DFT results

Compound  Space group  Functional  Average volume per atom [Å³/atom]  experiment
Mg2Al2Se3S2  P-3m1  r2SCAN  22.5  -
KBBr3  P2_1/c  r2SCAN  28.8  -
cubic perovskite strontium stannate  -  r2SCAN  13.4  SrSnO3 (Pnma): volume = 13.07 Å³/atom (diffraction)
stannite CuZn2GaSe4  I-42m  r2SCAN  22.3  -
SrV4O10  P-1  r2SCAN+U  12.8  -
Sr4Pd3Ge  Pmm2  r2SCAN  28.4  -
Nd2Al3Si  P6/mmm  r2SCAN  22.9  -
BaPdS2  Cmcm  r2SCAN  25.9  -